Computed values

Within DFT (PBEsol), MnGa2S2Se2 (P1) is found to have a volume of 23 Å³ per atom. Within DFT (PBEsol), Ba2LuRuO6 (P4/mmm) is found to have an electronic density of states near the Fermi level (within about 0.2 eV) of 0.411 states/eV per atom and a largest atomic spin magnetic moment of 1.529 Bohr magnetons. As measured, Ba2LuRuO6 (Fm-3m) has an ordered moment of 2.43 μB (powder, for Ru, 5 K, elastic neutron scattering). Rb2MnBr4 (Fmmm) (-2% strain applied along the [001] axis) was studied in r2SCAN meta-GGA, where its maximum first-shell bond length around bromine equals 2.681 Å and its ⟨ε⊥⟩ equals 0.587 %. Ru2CoNiSi4 (Cmmm) (+1.5% biaxial strain in the (010) plane) was studied in DFT (PBEsol) (remark: doubtful: the average over energy may be far from the value at the Fermi level itself, and can even change the other way), where its electronic density of states near the Fermi level (within about 0.2 eV) equals 0.666 states/eV per atom. Within DFT-LDA, cinnabar-type HgSe (remark: without LO-TO splitting) is found to have an ω_max(Γ) of 210 cm⁻¹. Measurements on HgSe (F-43m) find a highest zone-centre phonon of 133 cm⁻¹ (90 K, Raman scattering). HfTiRuNi (P4mm) was studied in RPA@r2SCAN, where its formation enthalpy equals -0.5 eV atom⁻¹. Within SevenNet-l3i5 (machine-learned potential), Ag5Si (C2/m) is found to have a lowest zone-center optical phonon frequency (negative if imaginary) of 51.04 cm⁻¹. Within r2SCAN+D3(BJ), C9H3BCl4F2N2 (P-1) (at 3 GPa) is found to have an electron band mass of 2.22 m_e. Zr3InN (Pm-3m) (-3% [001] uniaxial strain, lateral dimensions fixed) was studied in AM05, where its σ (uniaxial, tension positive) equals -6.070 GPa. Within DFT (PBEsol), MgIn2HfO6 (R-3) (-1% uniaxial strain along [1-100]) is found to have an electron band mass of 0.33 m_e. CuAuAl2Se4 (I-4) (under 2 GPa pressure) was studied in HSE06 hybrid DFT, where its volume equals 22 Å³ per atom. YScO3 (Pnma) (-3% strain applied along the [001] axis) was studied in LAK, where its median optical excitation energy equals 9.184 eV. Pb2VO4 (I4/mmm) was studied in DFT (PBEsol), where its net magnetic moment μ equals 0.1 μ_B/atom. AgCo4 (I4/m) (-1.5% biaxial strain in the (001) plane) was studied in DFT (PBEsol), where its electronic density of states near the Fermi level (within about 0.2 eV) equals 0.961 states/eV per atom, its DOS spin polarization near EF equals -67.67 %, its largest atomic spin magnetic moment equals 1.640 Bohr magnetons, its E_MCA (positive: easy axis, negative: easy plane) equals 0.045 meV/atom, its magnetocrystalline anisotropy energy density (positive for an easy axis) equals 0.626 MJ/m³ and its μ_orb of the most magnetic element equals 0.080 Bohr magnetons. CmS2 (P2_1/m) (-1.6% strain applied along the [001] axis) was studied in DFT (PBEsol), where its lattice parameter a equals 3.880 Å, its length of lattice vector b equals 3.855 Å, its cell length c equals 7.779 Å, its ρ_calc equals 8.883 g/cc, its ⟨dNN⟩ equals 2.785 Å and its shortest Cm nearest-neighbour distance equals 2.811 Å. Within SevenNet-l3i5 (machine-learned potential), MoRu5 (Cmmm) is found to have a polycrystalline shear modulus in the Voigt-Reuss-Hill approximation of 88.51 GPa, an E_Hill of 243.0 GPa, a Hill-averaged Poisson ratio of 0.373, a speed of sound (longitudinal, polycrystalline) of 6.120 km/s, a transverse acoustic velocity vT in polycrystalline form of 2.754 km/s and a ΘD (elastic) of 381.4 K.